First-principles data

PBE gives CGeSi6 in P3m1 an a-axis length of 3.689 angstrom and a length of lattice vector c of 12.33 angstrom.

rev-vdW-DF2 predicts that an As-on-Se substitution (next to 6 Sb) in GeSb₂Se₄ in R3m (on 1 of 16 sublattice sites) has an a-axis length of 4.009 angstrom, a length of lattice vector c of 38.84 angstrom, an average distance from the impurity site to the 6 nearest atoms of 2.934 angstrom and a ΔV_atom/V_atom of -1.204 %.

Experimentally, MoP (P-6m2) has a = 3.222, c = 3.191 Å (hexagonal) and a density of 7.34 g/cm³ (hexagonal, 298 K). PBEsol gives MoP in P-6m2 an a-axis length of 3.211 angstrom, a length of lattice vector c of 3.173 angstrom, a crystallographic density Dx of 7.440 g/cm3, a mean nearest-neighbor separation of 2.440 angstrom and a shortest interatomic distance d_min of 2.440 angstrom.

PBE predicts that C₄Ge₂Si₅Sn in P3m1 has an a-axis length of 3.410 angstrom and a length of lattice vector c of 17.48 angstrom.

PBE predicts that Ge₃Si in R3m has an a-axis length of 4.021 angstrom, a length of lattice vector c of 19.69 angstrom, a crystallographic density Dx of 4.444 g/cm3, a mean nearest-neighbor separation of 2.446 angstrom and a closest contact distance among atoms other than hydrogen of 2.429 angstrom.

PBE+D3(BJ) gives Ga₄SeTe₃ in P3m1 an a-axis length of 4.013 angstrom and a length of lattice vector c of 16.44 angstrom.

r2SCAN predicts that a B-on-N substitution (site 2 of 3) in CHf₃N₂ in P2/m (on 1 of 8 sublattice sites) has an a-axis length of 5.606 angstrom, a unit-cell parameter b of 3.239 angstrom, a length of lattice vector c of 7.933 angstrom, an average distance from the impurity site to the 6 nearest atoms of 2.289 angstrom and a ΔV_atom/V_atom of 1.675 %.

PBE predicts that AsGaInSb in P3m1 has an a-axis length of 4.365 angstrom, a length of lattice vector c of 7.197 angstrom, a crystallographic density Dx of 5.330 g/cm3, a mean nearest-neighbor separation of 2.596 angstrom and a shortest interatomic distance d_min of 2.512 angstrom.

r2SCAN+D3(BJ) predicts that an In-on-Hf substitution in Hf₂S₆Ti in P3̄m1 (doped with 25% indium) has an a-axis length of 3.555 angstrom, a length of lattice vector c of 17.44 angstrom, an average distance from the impurity site to the 6 nearest atoms of 2.585 angstrom and a ΔV_atom/V_atom of 0.177 %.

PBE predicts that Al₂AsP in P3m1 ((0001) biaxial strain, ε∥ = +1.2%) has an a-axis length of 4.011 angstrom and a length of lattice vector c of 6.486 angstrom.

As measured, NaNbO3 (R-3) has a = 5.343, c = 15.649 Å (time-of-flight powder neutron diffraction). PBEsol gives ilmenite-type NaNbO₃ an a-axis length of 5.327 angstrom and a length of lattice vector c of 15.58 angstrom.

PBE gives C₄Si₃V in P3m1 an a-axis length of 3.100 angstrom and a length of lattice vector c of 10.37 angstrom.

In the lab, AlBiO3 (R3c) shows a = 5.375, c = 13.391 Å (powder) and a density of 8.201 g/cm³ (perovskite, from unit-cell volume). PBE gives rhombohedral perovskite AlBiO₃ an a-axis length of 5.422 angstrom, a length of lattice vector c of 13.46 angstrom, a crystallographic density Dx of 8.255 g/cm3, a mean nearest-neighbor separation of 1.985 angstrom and an average distance between Bi and its 6 nearest neighbours of 2.427 angstrom.

PBEsol gives a Mg-on-Ga substitution in Cd₂GaP₄Ta in Pmm2 (on 1 of 4 sublattice sites) an a-axis length of 3.903 angstrom, a unit-cell parameter b of 8.095 angstrom, a length of lattice vector c of 5.871 angstrom, an average distance from the impurity site to the 4 nearest atoms of 2.545 angstrom and a ΔV_atom/V_atom of 1.054 %.

rev-vdW-DF2 predicts that a Fe-on-Pt substitution (site 2 of 3) in Pt₃S₅Se in P3m1 (doped with 8.33% iron) has an a-axis length of 3.599 angstrom, a length of lattice vector c of 14.60 angstrom, an average distance from the impurity site to the 6 nearest atoms of 2.304 angstrom and a ΔV_atom/V_atom of -1.896 %.

In experiments on HfS2 (P-3m1), a = 3.625, c = 5.846 Å (CdI2 type) and the density is 6.03 g/cm³ (hexagonal, theoretical density). PBE+D3(BJ) predicts that 1T-HfS₂ in P3̄m1 has an a-axis length of 3.605 angstrom, a length of lattice vector c of 5.746 angstrom, a crystallographic density Dx of 6.229 g/cm3, a mean nearest-neighbor separation of 2.541 angstrom and an average interlayer distance d of 5.746 angstrom.

LDA gives HfO₈Si₂Zr in I4̄m2 an a-axis length of 6.541 angstrom, a length of lattice vector c of 5.943 angstrom, a crystallographic density Dx of 5.928 g/cm3, a mean nearest-neighbor separation of 1.706 angstrom and an average distance between Si and its 4 nearest neighbours of 1.628 angstrom.

Experiment gives YRu3B2 (P6/mmm) a = 5.481 Å (hexagonal CeCo3B2 type). r2SCAN gives YRu3B2 in P6/mmm an a-axis length of 5.479 angstrom, a length of lattice vector c of 3.023 angstrom, a crystallographic density Dx of 8.742 g/cm3, a mean nearest-neighbor separation of 2.327 angstrom and an average distance between Y and its 20 nearest neighbours of 3.128 angstrom.

PBE+D3(BJ) predicts that a Sn-on-Ga substitution (next to 1 Ga and 3 Se) in Ga₂In₂SSe₃ in P3m1 (on 1 of 8 sublattice sites) has an a-axis length of 3.881 angstrom, a length of lattice vector c of 16.24 angstrom, an average distance from the impurity site to the 4 nearest atoms of 2.668 angstrom and a ΔV_atom/V_atom of 0.798 %.

PBE predicts that NiPdSi₂ in Pmn2₁ has an a-axis length of 3.411 angstrom, a unit-cell parameter b of 5.430 angstrom, a length of lattice vector c of 5.923 angstrom, a crystallographic density Dx of 6.699 g/cm3, a mean nearest-neighbor separation of 2.358 angstrom and a shortest interatomic distance d_min of 2.357 angstrom.

PBE gives LiSc2Ga2 in P4/mbm an a-axis length of 6.872 angstrom, a length of lattice vector c of 4.123 angstrom, a crystallographic density Dx of 4.030 g/cm3, a mean nearest-neighbor separation of 2.727 angstrom and a shortest interatomic distance d_min of 2.662 angstrom.

r2SCAN predicts that a S-on-P substitution in AgP₄TiZn₃ in P4̄3m (on 1 of 16 sublattice sites) has an a-axis length of 5.626 angstrom, an average distance from the impurity site to the 5 nearest atoms of 2.525 angstrom and a ΔV_atom/V_atom of 0.053 %.

PBE gives an In-on-Si substitution in willemite-II N₄Si₃ (on 1 of 12 sublattice sites) an a-axis length of 6.591 angstrom, an average distance from the impurity site to the 4 nearest atoms of 2.084 angstrom and a ΔV_atom/V_atom of 4.802 %.

PBEsol predicts that HgS₂Te₂Zn₃ in P3m1 has an a-axis length of 4.133 angstrom and a length of lattice vector c of 13.56 angstrom.